DFT results

DFT-LDA run on gallium(III) antimonide, -0.75% uniaxial strain along [110] (remark: doubtful: the gap is so narrow that the bands may be crossed or inverted) finished: calculated band gap = 0.12 eV; vs experiment: unstrained GaSb (cubic, F-43m): band gap = 0.72 eV (300 K)
DFT-LDA run on Ta3Si5 (P4/mmm) finished: calculated band gap = 0.00 eV
PW91 run on monoclinic Ba2BiSbO6 finished: calculated band gap = 1.89 eV
PBE+D3(BJ) run on Ga8Te2Se5S (P3m1), -0.5% uniaxial strain along [11-20] finished: calculated band gap = 0.35 eV
B3LYP run on tin(II) sulfide (Imm2), -1.2% biaxial strain in the (010) plane (remark: doubtful: the step to a band edge, which was taken from another method's bands, may not hold here) finished: calculated band gap = 1.13 eV; vs experiment: unstrained SnS (orthorhombic, Pnma): band gap = 1.08 eV
HSE06@PBE run on BiSbSeTe2, isolated sheet, -1.5% uniaxial strain along a shortest lattice vector finished: calculated band gap = 1.14 eV
r2SCAN meta-GGA run on GeSi5N8 (R-3m) finished: calculated band gap = 2.99 eV
PBE+D3(BJ) run on ε-indium sulphide finished: calculated band gap = 0.59 eV; vs experiment: In2S3 (β, I41/amd): band gap = 2.1 eV (indirect)
DFT (PBE) run on vanadium(II) selenide (Cmcm) finished: calculated band gap = 0.46 eV
r2SCAN meta-GGA run on trilithium tantalate (Pmn2_1) finished: calculated band gap = 6.04 eV; vs experiment: Li3TaO4 (alloy, Fm-3m): band gap = 4.65 eV
revPBE run on In2GaSb3 (Imm2) finished: calculated band gap = 0.00 eV
DFT (PBEsol) run on InScO3 (R3c), on the lattice of InGaO3 finished: calculated band gap = 3.34 eV
HSE03 run on GeSi2C3 (P6_3mc) finished: calculated band gap = 2.60 eV
HSE06@PBE run on Mg2CdZnO4 (P4/mmm), -1% biaxial strain in the (110) plane finished: calculated band gap = 1.71 eV
AM05 run on hexagonal gallium(III) phosphide finished: calculated band gap = 1.31 eV; vs experiment: GaP (wurtzite, P63mc): band gap = 2.13 eV (nanostructure, 4 K)
HSE06@PBE run on Pb2BiTaO6 (R-3), +1% uniaxial strain along [11-20] finished: calculated band gap = 2.91 eV
DFT-LDA run on HfPtS4 (P2/m), +0.75% biaxial strain in the (100) plane finished: calculated band gap = 0.52 eV
DFT-LDA run on BiRuO3 (R3c), -0.8% biaxial strain in the (0001) plane finished: calculated band gap = 0.00 eV
DFT (PBE) run on Rb2Se3 (Cmc2_1) finished: calculated band gap = 0.69 eV
LAK run on Y3ScIn4Ga4N12 (P3m1) finished: calculated band gap = 2.07 eV
HSE06 hybrid DFT run on TiSTe (P3m1) finished: calculated band gap = 0.00 eV
GW (G0W0@PBE) run on Sc2GaAlO6 (P-6m2), +2.4% uniaxial strain along [11-20] finished: calculated band gap = 5.08 eV
HSE06 hybrid DFT run on dibarium silicide (Fm-3m), -1.5% biaxial strain in the (001) plane finished: calculated band gap = 0.20 eV
DFT (PBE) run on ZrMoN2 (R-3m), -1.5% biaxial strain in the (10-10) plane finished: calculated band gap = 0.00 eV